DFT results

Task: estimate the PET-OMat-S (machine-learned potential) result for trigonal Li2Se2Sr (P-3m1).
Answer: C44 27.49 GPa, ν (Hill average) 0.214, longitudinal sound speed in the polycrystalline material 4.405 km/s, transverse sound velocity v_t of the polycrystalline aggregate 2.656 km/s and Debye temperature (elastic) 305.6 K

Task: estimate the PET-MAD-S 1.6 (machine-learned potential) result for TaTi5C3 (R3).
Answer: C44 17.14 GPa and ν (Hill average) 0.369

Q: What does MACE-MPA-0 (machine-learned potential) give for hexagonal CsLuO2 (P6_3/mmc)?
A: The C44 is 31.30 GPa, the ν (Hill average) is 0.265, the longitudinal sound speed in the polycrystalline material is 4.447 km/s, the transverse sound velocity v_t of the polycrystalline aggregate is 2.514 km/s and the Debye temperature (elastic) is 318.1 K.

Q: What does vdW-DF2 give for rhombohedral Al2NP (R3m)?
A: The C44 is 57.73 GPa, the ν (Hill average) is 0.241, the empirically predicted hardness H_V is 9.523 GPa, the longitudinal sound speed in the polycrystalline material is 8.463 km/s, the transverse sound velocity v_t of the polycrystalline aggregate is 4.943 km/s and the Debye temperature (elastic) is 648.9 K.

Task: estimate the PET-MAD-S 1.6 (machine-learned potential) result for trigonal Al2Si2Zr (P-3m1).
Answer: C44 64.68 GPa, ν (Hill average) 0.347, longitudinal sound speed in the polycrystalline material 6.313 km/s, transverse sound velocity v_t of the polycrystalline aggregate 3.059 km/s and Debye temperature (elastic) 389.4 K

Task: estimate the MACE-MPA-0 (machine-learned potential) result for PdInAu2Sn2 (R3m).
Answer: C44 5.49 GPa, ν (Hill average) 0.459, longitudinal sound speed in the polycrystalline material 2.615 km/s, transverse sound velocity v_t of the polycrystalline aggregate 0.718 km/s and Debye temperature (elastic) 85.04 K

Q: What does rigid-ion Morse (force field) give for rhombohedral ZnSiO3 (zinc metasilicate) (R3c)?
A: The C44 is 50.66 GPa, the highest Γ-point phonon frequency of the simulation cell is 935.8 cm⁻¹, the ν (Hill average) is 0.326, the longitudinal sound speed in the polycrystalline material is 7.390 km/s, the transverse sound velocity v_t of the polycrystalline aggregate is 3.759 km/s and the Debye temperature (elastic) is 606.3 K.

Q: What does DFT-PBEsol give for trigonal Cl6MnNaSc (P312)?
A: The C44 is 8.12 GPa, the largest local spin magnetic moment μ_spin is 4.425 μB, the ν (Hill average) is 0.301, the longitudinal sound speed in the polycrystalline material is 3.694 km/s, the transverse sound velocity v_t of the polycrystalline aggregate is 1.972 km/s and the Debye temperature (elastic) is 227.0 K.

Q: What does Stillinger-Weber (force field) give for trigonal HgS2Te4Zn5 (P3m1)?
A: The C44 is 22.30 GPa, the ν (Hill average) is 0.359, the longitudinal sound speed in the polycrystalline material is 4.265 km/s, the transverse sound velocity v_t of the polycrystalline aggregate is 2.000 km/s and the Debye temperature (elastic) is 226.4 K.

Task: estimate the EAM (force field) result for hexagonal Pd5Pt (P-6m2).
Answer: C44 38.15 GPa, ν (Hill average) 0.380, longitudinal sound speed in the polycrystalline material 4.552 km/s, transverse sound velocity v_t of the polycrystalline aggregate 2.005 km/s and Debye temperature (elastic) 274.4 K

Q: What does Stillinger-Weber (force field) give for rhombohedral CdHg2Te5Zn2 (R3m)?
A: The C44 is 14.87 GPa, the ν (Hill average) is 0.331, the longitudinal sound speed in the polycrystalline material is 3.247 km/s, the transverse sound velocity v_t of the polycrystalline aggregate is 1.631 km/s and the Debye temperature (elastic) is 172.5 K.

Q: What does PET-OMat-S (machine-learned potential) give for tetragonal Cu4Si2Y (I4/mmm)?
A: The C44 is 35.95 GPa, the ν (Hill average) is 0.349, the longitudinal sound speed in the polycrystalline material is 4.977 km/s, the transverse sound velocity v_t of the polycrystalline aggregate is 2.396 km/s and the Debye temperature (elastic) is 331.2 K.

Q: What does optB88-vdW give for half-Heusler GeHfPt (F-43m)?
A: The C44 is 76.94 GPa, the ν (Hill average) is 0.317, the longitudinal sound speed in the polycrystalline material is 4.295 km/s, the transverse sound velocity v_t of the polycrystalline aggregate is 2.222 km/s and the Debye temperature (elastic) is 274.2 K.

Q: What does MACE-MPA-0 (machine-learned potential) give for trigonal K2TeO3 (potassium tellurate(IV)) (P321)?
A: The C44 is 7.96 GPa, the ν (Hill average) is 0.281, the longitudinal sound speed in the polycrystalline material is 3.425 km/s, the transverse sound velocity v_t of the polycrystalline aggregate is 1.889 km/s and the Debye temperature (elastic) is 225.9 K.

Task: estimate the DFT-PBEsol result for tetragonal PbSeSn4Te4 (I4/mmm).
Answer: C44 15.13 GPa, ν (Hill average) 0.251, longitudinal sound speed in the polycrystalline material 3.524 km/s, transverse sound velocity v_t of the polycrystalline aggregate 2.031 km/s and Debye temperature (elastic) 214.8 K
In experiments on Pb0.2Sn0.8Se0.2Te0.8 (alloy, Fm-3m), the Debye temperature is 190.5 K (from elastic constants, from measured sound speeds).

Task: estimate the MACE-MPA-0+D3(BJ) (machine-learned potential) result for In3Ga5Se5S3 (P3m1).
Answer: C44 12.67 GPa and ν (Hill average) 0.250

Task: estimate the PET-OMat-S (machine-learned potential) result for rhombohedral Cs2F3O3RbW (R3).
Answer: C44 17.87 GPa, highest Γ-point phonon frequency of the simulation cell 856.2 cm⁻¹, alloy formation enthalpy from the R3 parent compounds Rb3WO3F3 and Cs3WO3F3 -16.51 meV per atom, ν (Hill average) 0.290, longitudinal sound speed in the polycrystalline material 3.148 km/s and transverse sound velocity v_t of the polycrystalline aggregate 1.713 km/s

Task: estimate the optPBE-vdW result for rhombohedral As4Ga2In3Sb (R3m).
Answer: C44 22.08 GPa, ν (Hill average) 0.268, empirically predicted hardness H_V 3.829 GPa, longitudinal sound speed in the polycrystalline material 3.927 km/s, transverse sound velocity v_t of the polycrystalline aggregate 2.211 km/s and Debye temperature (elastic) 238.4 K

Task: estimate the MACE-MPA-0 (machine-learned potential) result for hexagonal InS2Sc (P6_3/mmc).
Answer: C44 18.84 GPa, ν (Hill average) 0.245, longitudinal sound speed in the polycrystalline material 4.102 km/s, transverse sound velocity v_t of the polycrystalline aggregate 2.384 km/s and Debye temperature (elastic) 277.3 K

Q: What does PET-MAD-S 1.6 (machine-learned potential) give for BaPtH2 (R-3m)?
A: The C44 is 12.49 GPa, the ν (Hill average) is 0.311, the longitudinal sound speed in the polycrystalline material is 2.737 km/s, the transverse sound velocity v_t of the polycrystalline aggregate is 1.434 km/s and the Debye temperature (elastic) is 180.8 K.

Q: What does PET-MAD-S 1.6 (machine-learned potential) give for trigonal Al3NPSb (P3m1)?
A: The C44 is 33.71 GPa, the ν (Hill average) is 0.366, the longitudinal sound speed in the polycrystalline material is 5.511 km/s, the transverse sound velocity v_t of the polycrystalline aggregate is 2.533 km/s and the Debye temperature (elastic) is 317.1 K.

Q: What does PET-OMAD-S (machine-learned potential) give for rhombohedral Al4AsP2Sb (R3m)?
A: The C44 is 31.36 GPa, the ν (Hill average) is 0.291, the empirically predicted hardness H_V is 5.029 GPa, the longitudinal sound speed in the polycrystalline material is 5.839 km/s, the transverse sound velocity v_t of the polycrystalline aggregate is 3.172 km/s and the Debye temperature (elastic) is 370.6 K.

Task: estimate the PET-OMAD-S (machine-learned potential) result for MoSi5C6 (P3m1).
Answer: C44 104.4 GPa, ν (Hill average) 0.242, longitudinal sound speed in the polycrystalline material 9.915 km/s, transverse sound velocity v_t of the polycrystalline aggregate 5.781 km/s and Debye temperature (elastic) 865.9 K

Task: estimate the SevenNet-0 (machine-learned potential) result for BaGaGeF (P4/nmm).
Answer: C44 14.87 GPa, ν (Hill average) 0.355, longitudinal sound speed in the polycrystalline material 3.326 km/s, transverse sound velocity v_t of the polycrystalline aggregate 1.577 km/s and Debye temperature (elastic) 185.9 K